Formula, Symmetry, measured, Method, Result
Cu4Si, No. 198, -, DFT-r2SCAN, B_0 164 GPa
Ir32ZnAl31, No. 229, -, DFT-r2SCAN, volume 13.4 Å3/atom
rhombohedral LaAlO3, R-3c, "electronic permittivity = 4.51 (perovskite, single crystal, FTIR reflectivity with factorized TO-LO fit)", DFT-r2SCAN, r2SCAN high-frequency relative permittivity 4.40
TiMn2Co4Sb3, No. 137, -, DFT-r2SCAN, E_form -0.27 eV atom⁻¹